Pd-Au-Ag compound PdAuAg₂ (space group Pmm2), ε_biax = -3% in the (001) plane
functional: EAM (force field)
volume: 15.9 A^3/atom

Ni-Rh-Co compound NiRhCo₂ (space group R3̄m)
functional: MACE-MPA-0 (machine-learned potential)
bulk elastic modulus: 204 GPa

ordered Cd₀.₈Zn₀.₂Te (space group Imm2)
functional: DFT-PBE
calculated E_g^dir: 0.627 eV
experimental value: Cd0.8Zn0.2Te (alloy, F-43m): band gap = 1.57 eV (300 K, optical transmission cut-on)

cubic BaTiO3 (space group Pm-3m)
functional: PBEsol+U
calculated E_g^dir: 2.368 eV
experimental value: band gap = 3.41 eV (thermal gap from high-temperature equilibrium conductivity (above 600 C), conductivity minimum vs PO2)

SiTe3S (space group Cm)
functional: DFT-r2SCAN
remark: doubtful: it includes the strain energy of another functional's geometry
E_form: 0.09 eV per atom

LaYAl₂O₆ (lanthanum yttrium aluminum oxide) (space group I4̄2m), at 4 gigapascals
functional: SevenNet-0 (machine-learned potential)
volume: 10.5 A^3/atom

Ti2Sn3O10 (space group Cmmm)
functional: DFT-PBEsol
hole effective mass (harmonic mean over directions): 1.722 mₑ

ordered Ga₀.₅Al₀.₅P (space group P3m1), at 20 gigapascals
functional: DFT-r2SCAN
volume: 17.6 A^3/atom